Computed values

* InGa2AlP4 [Pm], +1.5% (010) biaxial strain: HSE06@PBE calculated electronic band gap 1.65 eV
* ZnHgSSe [Pmm2], +3% biaxial strain in the (001) plane: DFT (r2SCAN) calculated electronic band gap 0.54 eV
* Hf4Al2CN [P-3m1]: DFT-LDA calculated electronic band gap 0.00 eV
* clinopyroxene MgGeO3: PBE0@PBE calculated electronic band gap 5.27 eV [lab value: MgGeO3 (Pbca): optical gap 5.68 eV (polycrystal, 295 K, diffuse reflectance)]
* cubic perovskite BaTiO3, under 1.5 GPa pressure: DFT (PBE) calculated electronic band gap 1.79 eV [lab value: BaTiO3 (Pm-3m) at ambient pressure: band gap 3.41 eV (thermal gap from high-temperature equilibrium conductivity (above 600 C), conductivity minimum vs PO2)]
* Mn3CoNi8 [Pmmm]: DFT (PBE) calculated electronic band gap 0.00 eV
* Ti2CN [Cmmm], strained +3% in shear between [100] and [010]: DFT (PBE) calculated electronic band gap 0.00 eV
* GeHfCSn [R3m]: DFT (PBEsol) calculated electronic band gap 0.00 eV
* AsSc3SeTe5 [Cm]: DFT-LDA calculated electronic band gap 0.00 eV
* MgCuAl2 [Cmcm], strained +2.25% in shear between [100] and [010]: DFT-LDA calculated electronic band gap 0.00 eV
* In3GaPSb3 [Pmm2]: r2SCAN+rVV10 (remark: doubtful: so small a gap may close between the k-points) calculated electronic band gap 0.04 eV
* BiSb3Si4O14 [R-3m]: HSE06@PBE calculated electronic band gap 2.94 eV
* Ba2ZrSnO6 [Fm-3m]: hybrid DFT (HSE06) calculated electronic band gap 5.88 eV [lab value: BaZr0.5Sn0.5O3 (alloy, Pm-3m): band gap 4.2 eV (UV-vis diffuse reflectance at room temperature)]
* Mg2NF [P-3m1]: r2SCAN+rVV10 calculated electronic band gap 0.69 eV
* CaZnCl4, two-dimensional crystal: PBE+D3(BJ) calculated electronic band gap 4.22 eV
* TaSn4S10 [P-3m1]: DFT (PBEsol) calculated electronic band gap 0.00 eV